Computed values

According to r²SCAN, orthorhombic PdNiGe<sub>2</sub> (Pmc2<sub>1</sub>) has a mean density of states in a window of roughly ±0.2 eV centred on E<sub>F</sub> of 0.268 states/eV per atom.
According to GGA-PBE, tetragonal CaAl<sub>2</sub>ZrO<sub>6</sub> (P4/mmm) has an elastic tensor component C<sub>13</sub> of 109.8 GPa, an elastic tensor component C<sub>33</sub> of 357.4 GPa and an elastic tensor component C<sub>44</sub> of 135.5 GPa.
According to GGA-PBE, Ni2NBr (P-6m2) has a mean density of states in a window of roughly ±0.2 eV centred on E<sub>F</sub> of 1.035 states/eV per atom, a ⟨v<sub>F</sub>⟩ of 2.054 10⁵ m/s and a maximum local spin moment of 0.000 μB.
At the rev-vdW-DF2 level, tetragonal SrGeCl<sub>4</sub> (P4/nmm) shows a volumetric mass density of 3.327 g/cc, a ⟨d<sub>NN</sub>⟩ of 2.674 Å, a lattice constant a of 5.154 Å, a lattice parameter c of 11.35 Å and a mean bond length between the Sr site and its 13 nearest neighbours of 3.409 Å.
According to MACE-MPA-0 (machine-learned potential), HfTi2VO8 (Imm2) has a volume of 11.2 A^3/atom.
Measurements on unstrained GeO2 (P42/mnm) find a volume of 9.21 Å³/atom (diffraction). At the GGA-PBE level, rutile GeO2 (P42/mnm) (-1.6% uniaxial strain along [100]) shows a volume of 9.7 A^3/atom.
As measured, Au (Fm-3m) has a volume of 16.88 Å³/atom (293 K, diffraction). According to GGA-PBE, face-centered cubic gold has a volume of 18.3 A^3/atom.
According to PET-OMat-S (machine-learned potential), cubic RhAl<sub>3</sub> (Pm-3m) (-1% axial strain in the [111] direction) (remark: without LO-TO splitting) has an ω<sub>max</sub>(Γ) of 359 cm⁻¹.
At the vdW-DF-C09 level, cubic perovskite BaMoO<sub>3</sub> (Pm-3m) ((110) plane strained biaxially by +1%) shows a theoretical band gap E<sub>g</sub> of 0.00 eV.
At the GGA-PBEsol level, tetragonal ordered Sr<sub>0.5</sub>Ba<sub>0.5</sub>F<sub>2</sub> (P4/mmm) shows an elastic tensor component C<sub>33</sub> of 113.3 GPa, an elastic tensor component C<sub>44</sub> of 27.73 GPa, an isotropic Poisson ratio (VRH) of 0.308, a speed of sound (longitudinal, polycrystalline) of 4.730 km s⁻¹, a S-wave velocity of the polycrystalline material of 2.492 km s⁻¹ and a Debye temperature from elastic constants of 318.4 K.
According to r²SCAN, a sheet of GeBi<sub>2</sub>Te<sub>4</sub> (uniaxial strain ε<sub>xx</sub> = -1%, x ∥ shortest lattice vector) has a hole conductivity effective mass (directional harmonic mean) of 0.477 m_0, an E<sub>strained</sub> − E<sub>unstrained</sub> of 0.645 meV per atom and a uniaxial membrane stress (negative in compression) of -0.837 N/m.
At the LDA level, a sheet of BiSbSe<sub>3</sub> (remark: doubtful) shows an electron affinity χ of 5.22 eV.
According to SCC-DFTB (tight binding), fcc elemental silver has a mean density of states in a window of roughly ±0.2 eV centred on E<sub>F</sub> of 0.337 states/eV per atom and a ⟨v<sub>F</sub>⟩ of 11.67 10⁵ m/s.
At the PBE+D3(BJ) level, rhombohedral dibarium nitride (R-3m) shows a formation enthalpy of -0.54 eV atom⁻¹.
According to GGA-PBEsol, hexagonal ditantalum nitride (P-31m) (+2.4% axial strain in the [0001] direction) has a mean density of states in a window of roughly ±0.2 eV centred on E<sub>F</sub> of 0.369 states/eV per atom.
At the LAK level, trigonal ordered Sn<sub>0.5</sub>Ge<sub>0.25</sub>Si<sub>0.25</sub> (P3m1) shows a mean density of states in a window of roughly ±0.2 eV centred on E<sub>F</sub> of 0.185 states/eV per atom.
According to r²SCAN, rhombohedral Ti<sub>4</sub>VCN<sub>4</sub> (R3m) has a theoretical band gap E<sub>g</sub> of 0.00 eV.
According to PET-OMAD-S (machine-learned potential), a sheet of hafnium diselenide (under an in-plane biaxial strain of -0.5%) has an E<sub>strained</sub> − E<sub>unstrained</sub> of 0.575 meV per atom and an average in-plane stress (tensile positive) of -0.495 N/m.
According to r²SCAN+rVV10, trigonal In<sub>2</sub>Sc<sub>4</sub>N<sub>3</sub>Sb<sub>3</sub> (P3m1) has a volume of 21.4 A^3/atom.
According to GGA-PBEsol, a sheet of niobium diselenide (using the NbS<sub>2</sub> cell parameters) has a mean density of states in a window of roughly ±0.2 eV centred on E<sub>F</sub> of 0.924 states/eV per atom.
At the PBE+U level, rhombohedral NbCo<sub>5</sub>O<sub>8</sub> (R-3m) shows a formation enthalpy of -1.73 eV atom⁻¹.
At the PBE+D3(BJ) level, rhombohedral Li<sub>2</sub>Cd<sub>2</sub>NP (R3m) (remark: doubtful: it includes the strain energy of another functional's geometry) shows a formation enthalpy of -0.21 eV atom⁻¹.
According to GGA-PBE, rhombohedral Ga<sub>2</sub>AlN<sub>3</sub> (R3) ((0001) plane strained biaxially by -1.2%) has a strain perpendicular to the (0001) plane of 0.560 %.
At the GGA-PBEsol level, monoclinic ordered Li<sub>2</sub>Si<sub>0.5</sub>Ge<sub>0.5</sub>O<sub>3</sub> (Cm) (uniaxial [001] strain of +2.4%, laterally clamped) shows a hole conductivity effective mass (directional harmonic mean) of 2.887 m_0, an E<sub>strained</sub> − E<sub>unstrained</sub> of 2.010 meV per atom and a tension-positive uniaxial stress of 3.190 GPa.
According to GGA-PBEsol, orthorhombic Ti<sub>2</sub>HfCN<sub>2</sub> (Imm2) (+0.5% axial strain in the [100] direction) has a mean density of states in a window of roughly ±0.2 eV centred on E<sub>F</sub> of 0.361 states/eV per atom, an E<sub>strained</sub> − E<sub>unstrained</sub> of 0.348 meV per atom and a tension-positive uniaxial stress of 2.184 GPa.
When Nb2O5 (phase not stated) is measured, the formation enthalpy is -1903.3 kJ/mol. At the MACE-MPA-0+D3(BJ) (machine-learned potential) level, monoclinic niobium(V) oxide (P2<sub>1</sub>/m) shows a formation enthalpy of -2.66 eV atom⁻¹.
According to GGA-PBE, orthorhombic Cu<sub>4</sub>In<sub>3</sub>Sn (Pmm2) (+2.4% axial strain in the [001] direction) has a mean density of states in a window of roughly ±0.2 eV centred on E<sub>F</sub> of 0.319 states/eV per atom and a tension-positive uniaxial stress of 2.459 GPa.
According to MACE-MPA-0 (machine-learned potential), cubic SnPb<sub>3</sub>Se<sub>4</sub> (Pm-3m) has a lowest q = 0 optical phonon frequency ν<sub>opt</sub> (minus sign if imaginary) of -67.75 cm⁻¹.
In the lab, YNbO4 (M fergusonite (monoclinic), C2/c) shows a highest zone-centre phonon of 832 cm⁻¹ (Raman-active modes only, Raman spectroscopy). According to SevenNet-0 (machine-learned potential), YNbO4 (P-4m2) (remark: without LO-TO splitting) has an ω<sub>max</sub>(Γ) of 633 cm⁻¹.
According to GGA-PBEsol, orthorhombic MgZn<sub>2</sub>S<sub>3</sub> (Imm2) has a lowest q = 0 optical phonon frequency ν<sub>opt</sub> (minus sign if imaginary) of 87.21 cm⁻¹, a one-third of the trace of the high-frequency dielectric tensor of 5.326 and a mean long-wavelength refractive index of 2.308.
Experiment gives SiC (P63mc) a volume of 10.34 Å³/atom (8-layer polytype, diffraction). According to GGA-PBE, 8H-silicon carbide has a volume of 10.5 A^3/atom.
At the LDA level, hexagonal PbCdSe<sub>2</sub> (P-6m2) shows a formation enthalpy of -0.22 eV atom⁻¹.